{"formula": "MgHg3S4", "sg": "P-43m", "case": "chlorine-for-sulfur substitution, 1 in 32", "xc": "r²SCAN+D3(BJ)+SOC", "remark": "doubtful: it includes the strain energy of another functional's geometry", "substitution energy E_sub [eV]": -0.1}
{"formula": "Ni4CuSe8", "sg": "F-43m", "case": "(001) surface, 9.9 Å film", "xc": "HSE06", "E_vac − EF [eV]": 5.5}
{"formula": "CoPdNi4", "sg": "Cmmm", "xc": "r²SCAN", "remark": "doubtful: the cell isn't fully relaxed", "computed E_gap [eV]": 0.0}
{"formula": "Th3P4-type La3Se4", "case": "barium-for-lanthanum substitution, 1 in 12", "xc": "optB88-vdW", "remark": "doubtful: it includes the strain energy of another functional's geometry", "substitution energy E_sub [eV]": -0.3}
{"formula": "TiTaZnC", "case": "(11-20) film, about 9 Å thick (on the ordered crystal's own axes), with Al for the outermost Ti", "xc": "HSE06", "electronic DOS in a window of about ±0.2 eV centered on the Fermi energy [states/eV per atom]": 0.338}
{"formula": "Ti4CoAl3", "sg": "Cm", "case": "(010)-oriented surface, 6.0 Å film", "xc": "HSE06", "remark": "doubtful: the cells may differ in a second way, such as a distortion that only some of them made, so their differences needn't come from the stated change", "E_vac − EF [eV]": 3.9}
{"formula": "Ga7AlSe5S3", "sg": "P3m1", "case": "indium-for-gallium substitution (site 4 of 7), 1 in 21", "xc": "r²SCAN+D3(BJ)", "lattice parameter a [Å]": 3.701, "lattice parameter c [Å]": 31.89, "average bond length at the dopant site (4 nearest neighbors) [Å]": 2.542, "ΔV_atom/V_atom [%]": 0.864}
{"formula": "VPdTe4", "case": "bismuth-for-vanadium substitution in a sheet, 1 in 6", "xc": "LDA", "remark": "doubtful", "E_vac − EF [eV]": 4.9}
{"formula": "InAl3P2Sb2", "sg": "P3m1", "xc": "SevenNet-l3i5 (machine-learned potential)", "G_VRH [GPa]": 26.39, "E_VRH [GPa]": 68.74, "elastic stiffness constant C11 [GPa]": 92.64, "elastic stiffness constant C12 [GPa]": 39.61, "elastic stiffness constant C13 [GPa]": 37.35, "elastic stiffness constant C33 [GPa]": 108.4}
{"formula": "Ta2Nb3Ni", "sg": "R-3m", "xc": "PET-OMat-S (machine-learned potential)", "average volume per atom [A^3/atom]": 17}
{"formula": "FeCr2Te4", "sg": "C2/m", "case": "antimony-for-tellurium substitution (5-fold site), 1 in 16", "xc": "r²SCAN", "electronic DOS in a window of about ±0.4 eV centered on the Fermi energy [states/eV per atom]": 0.372, "spin polarisation in the vicinity of the Fermi level [%]": -5.06, "total spin moment per cell [μ_B]": 38.81, "max. atomic spin moment ms [μ_B]": 3.439}
{"formula": "WRh8", "case": "thin film exposing the (110) face, about 11 Å thick ({100} on the underlying cubic axes)", "xc": "SG4", "computed E_gap [eV]": 0.0}
{"formula": "hexagonal close-packed nickel", "xc": "WC", "electronic DOS in a window of about ±0.2 eV centered on the Fermi energy [states/eV per atom]": 1.991, "average band velocity magnitude at EF [10⁵ m/s]": 1.973, "spin polarisation in the vicinity of the Fermi level [%]": -82.82, "max. atomic spin moment ms [μ_B]": 0.636, "observed": "Ni (Fm-3m): ordered moment 0.6 μB (for Ni, reduced to saturation at 0 K)"}
{"formula": "SnAl2O4", "sg": "Ama2", "case": "neutral aluminum vacancy, 42-atom cell, from the pure elements", "xc": "SevenNet-0 (machine-learned potential)", "formation energy [eV]": 8.0}
{"formula": "Mo5Al3", "sg": "I4/mcm", "xc": "optB88-vdW", "electronic DOS in a window of about ±0.4 eV centered on the Fermi energy [states/eV per atom]": 0.623}
{"formula": "Mo2Ga2C", "sg": "P63/mmc", "case": "silicon-for-molybdenum substitution, 1 in 16", "xc": "HSE06", "electronic DOS in a window of about ±0.4 eV centered on the Fermi energy [states/eV per atom]": 0.323}